{"compound": "GaAl5N6", "space_group": "P31m", "method": "PET-OMAD-S (machine-learned potential)", "formation enthalpy [eV atom⁻¹]": -1.35}
{"compound": "orthorhombic Mo1 Pt1 Rh2", "space_group": "#65", "method": "DFT-r2SCAN", "density of states N(E) averaged over approximately E_F ± 0.4 eV [states/eV per atom]": 1.163, "frequency of the highest optical mode at Γ in the computed cell [cm⁻¹]": 203.9}
{"compound": "cubic F6 Li1 Ta1", "space_group": "#225", "method": "r2SCAN+SOC", "formation enthalpy [eV atom⁻¹]": -3.48}
{"compound": "TiTaAl", "space_group": "P63/mmc", "method": "PET-MAD-S 1.6 (machine-learned potential)", "bulk elastic modulus [GPa]": 138}
{"compound": "tetragonal Co4 Cu1 Y5", "space_group": "#123", "method": "PET-OMat-S (machine-learned potential)", "volume per atom [Å³ per atom]": 19.2}
{"compound": "tetragonal Ir3 Mg1 Nb2", "space_group": "#123", "method": "r2SCAN+rVV10", "volume per atom [Å³ per atom]": 15.5}
{"compound": "monoclinic Ag1 Ba1 Sn1", "space_group": "#5", "method": "MS2", "density of states N(E) averaged over approximately E_F ± 0.4 eV [states/eV per atom]": 0.387}
{"compound": "trigonal Mo2 Pt1 S3 Se3", "space_group": "#156", "method": "GFN1-xTB (tight binding)", "remark": "doubtful: it relaxed to a cell whose proportions differ from the given one's by over 8%; without LO-TO splitting", "highest phonon wavenumber at q = 0 (without LO–TO splitting) [cm⁻¹]": 296}
{"compound": "rhombohedral Al1 Ga2 In1 Sb4", "space_group": "#160", "method": "AM05", "volume per atom [Å³ per atom]": 30.5}
{"compound": "KMg4Bi3", "space_group": "R-3m", "method": "mTASK", "average electron effective mass [m0]": 0.15}
{"compound": "monoclinic Pd10 Ta1 Zr1", "space_group": "#12", "method": "DFT-PBEsol", "softest optical mode frequency at q = 0 (negative if unstable) [cm⁻¹]": 81.79}
{"compound": "cubic Cu4 Ni1 Ta1", "space_group": "#216", "method": "SevenNet-l3i5 (machine-learned potential)", "softest optical mode frequency at q = 0 (negative if unstable) [cm⁻¹]": 69.44}
{"compound": "orthorhombic Ga1 In1 Pd2", "space_group": "#63", "method": "HSEsol", "calculated bandgap [eV]": 0.00}
{"compound": "monoclinic Cr2 Fe1 S4", "space_group": "#12", "system": "(001)-plane biaxial strain: -1.6%", "measured": "unstrained Cr2 Fe1 S4 (cubic spinel, Fd-3m): highest zone-centre phonon = 380 cm⁻¹ (single crystal, FIR reflectivity)", "method": "DFT-r2SCAN", "remark": "without LO-TO splitting", "highest phonon wavenumber at q = 0 (without LO–TO splitting) [cm⁻¹]": 454}
{"compound": "orthorhombic Be2 C3", "space_group": "#58", "system": "[010] axis strained uniaxially by +1.2%", "method": "DFT-r2SCAN", "calculated direct gap E_g,dir [eV]": 2.491}
{"compound": "CdP2O6", "space_group": "P-31m", "measured": "CdP2O6 (C2/c): volume = 13.41 Å³/atom (296 K, diffraction)", "method": "DFT-PBEsol", "volume per atom [Å³ per atom]": 9.7}
{"compound": "rhombohedral Al7 As3 P2 Sb2", "space_group": "#160", "method": "TASK", "direction-averaged hole mass m_h (harmonic mean) [m0]": 0.329}
{"compound": "Ag2SiSe3", "space_group": "P21/c", "system": "-1.2% uniaxial strain along [010]", "method": "LAK", "calculated direct gap E_g,dir [eV]": 1.617}
{"compound": "trigonal Ni2 P2 Ti1", "space_group": "#164", "method": "MACE-MPA-0 (machine-learned potential)", "C44 [GPa]": 72.14, "Poisson's ratio from the Hill-averaged bulk and shear moduli": 0.296, "longitudinal wave velocity of the polycrystalline aggregate [km s⁻¹]": 6.501, "v_t (polycrystal) [km s⁻¹]": 3.498, "θ_D from elastic constants [K]": 489.4}
{"compound": "hexagonal Au3 Nb4", "space_group": "#191", "method": "HISS", "volume per atom [Å³ per atom]": 17.6}
{"compound": "tetragonal Ag2 Al1 Ga1 S4", "space_group": "#82", "method": "DFT-HSE06", "calculated direct gap E_g,dir [eV]": 2.737, "direction-averaged hole mass m_h (harmonic mean) [m0]": 0.733}
{"compound": "monoclinic Be1 Cu2 Ge1 Se2 Te2", "space_group": "#5", "method": "PET-OMat-S (machine-learned potential)", "Hill shear modulus [GPa]": 27.74, "Hill-averaged Young's modulus [GPa]": 71.40, "frequency of the highest optical mode at Γ in the computed cell [cm⁻¹]": 440.8, "E_mix (ref. BeCu2GeTe4 and BeCu2GeSe4, both I-4) [meV atom⁻¹]": 21.31, "Poisson's ratio from the Hill-averaged bulk and shear moduli": 0.287, "longitudinal wave velocity of the polycrystalline aggregate [km s⁻¹]": 4.106}
{"compound": "HfZrSe2Te2", "space_group": "P-3m1", "method": "HSE06+D3(BJ)", "formation enthalpy [eV atom⁻¹]": -1.28}
{"compound": "trigonal Al2 In1 N3", "space_group": "#164", "system": "under 3 GPa pressure", "method": "RS-DDH", "calculated direct gap E_g,dir [eV]": 4.321}
{"compound": "orthorhombic Al2 Ga1 In1 P1 Sb3", "space_group": "#38", "method": "SCAN+rVV10", "volume per atom [Å³ per atom]": 27.9}
{"compound": "hexagonal Al1 B4 Re1", "space_group": "#191", "method": "DFT-HSE06", "volume per atom [Å³ per atom]": 8.4}
{"compound": "SrGe2", "space_group": "R-3m", "method": "DFT-PBEsol", "formation enthalpy [eV atom⁻¹]": -0.50}
{"compound": "orthorhombic Ca1 In2 Ni1", "space_group": "#63", "method": "optB88-vdW", "density of states N(E) averaged over approximately E_F ± 0.4 eV [states/eV per atom]": 0.481}
{"compound": "orthorhombic Al1 As1 In1 P1", "space_group": "#25", "method": "PET-OMAD-S (machine-learned potential)", "remark": "without LO-TO splitting", "highest phonon wavenumber at q = 0 (without LO–TO splitting) [cm⁻¹]": 397}
{"compound": "Pt2B", "space_group": "P63/mmc", "method": "DFT-r2SCAN", "unit cell dimension a [Å]": 2.926, "unit-cell edge length c [Å]": 10.34, "D_calc [g/cm^3]": 17.36, "average nearest-neighbour interatomic distance [Å]": 2.184, "minimum first-shell coordination distance d_min of Pt [Å]": 2.184, "first-shell Pt bond distance (max.) [Å]": 2.184}
{"compound": "tetragonal Ba4 Ge1 P1", "space_group": "#123", "method": "SCAN", "density of states N(E) averaged over approximately E_F ± 0.2 eV [states/eV per atom]": 0.625}
{"compound": "orthorhombic Al8 Cd1 Mg1 Sr2", "space_group": "#71", "method": "DFT-PBEsol", "calculated bandgap [eV]": 0.00}